At the r²SCAN level, Ba2TiTaO6 [Fm-3m] (remark: the magnetic order is undecided) shows a largest atomic moment of 0.28 μB, a magnetisation of 0.00 T, a size of the spin polarisation at Fermi level of 0.0 % and a lead of parallel spins over the best other order of -6 meV per magnetic atom.
At the r2SCAN+U level, RuCrSr2O6 [P4/mmm, no. 123] shows a largest atomic moment of 2.23 μB, a magnetisation of 0.00 T and a lead of parallel spins over the best other order of -248 meV per magnetic atom.
At the GGA-PBE level, InZnGd2 [Fm-3m, no. 225] shows a largest atomic moment of 7.14 μB, a magnetisation of 1.68 T, a size of the spin polarisation at Fermi level of 13 % and a lead of parallel spins over the best other order of 19 meV per magnetic atom.
According to r²SCAN, LiTiSi2O6 [C2/c] (remark: the magnetic order is undecided) has a largest atomic moment of 0.67 μB.
According to r2SCAN+U, V3CrLiO5 [P2_1/m, no. 11] has a largest atomic moment of 2.41 μB, a magnetisation of 0.00 T and a lead of parallel spins over the best other order of -354 meV per magnetic atom.
According to r2SCAN+rVV10, GdPtCu2Zn2 [Imm2] has a largest atomic moment of 7.05 μB, a magnetisation of 0.00 T, a size of the spin polarisation at Fermi level of 0.0 % and a lead of parallel spins over the best other order of -12 meV per magnetic atom.
According to GGA-PBE, EuRu2Si2 [I4/mmm] has a largest atomic moment of 6.64 μB, a magnetisation of 0.92 T, a size of the spin polarisation at Fermi level of 45 % and a lead of parallel spins over the best other order of 22 meV per magnetic atom.
At the r2SCAN+U+rVV10 level, manganese(III) oxide (Mn2O3) [C2/c, no. 15] shows a largest atomic moment of 3.26 μB, a magnetisation of 0.00 T and a lead of parallel spins over the best other order of -61.7 meV per magnetic atom. Measurements on Mn2O3 (Pbca) find an ordered moment of 4.2 μB (for Mn, 2 K, neutron powder diffraction).
At the r2SCAN+U level, ordered KW0.5Mo0.5O3 [C2/m, no. 12] shows a largest atomic moment of 1.61 μB, a magnetisation of 0.09 T and a lead of parallel spins over the best other order of 74.2 meV per magnetic atom.
At the r²SCAN level, Rb2Mn3S4 [Fmmm] shows a largest atomic moment of 4.05 μB and a magnetisation of 0.00 T.
At the r2SCAN+U level, manganese(II) oxide (MnO) [Amm2, no. 38] shows a largest atomic moment of 4.18 μB, a magnetisation of 0.00 T and a lead of parallel spins over the best other order of -141 meV per magnetic atom. Experiment gives MnO (Fm-3m) an ordered moment of 4.79 μB (for Mn).
At the r2SCAN+U level, nickel oxide (NiO) [P6_3/mmc, no. 194] shows a largest atomic moment of 1.65 μB, a magnetisation of 0.00 T and a lead of parallel spins over the best other order of -86 meV per magnetic atom. When NiO (rock salt, Fm-3m) is measured, the ordered moment is 2 μB (for Ni).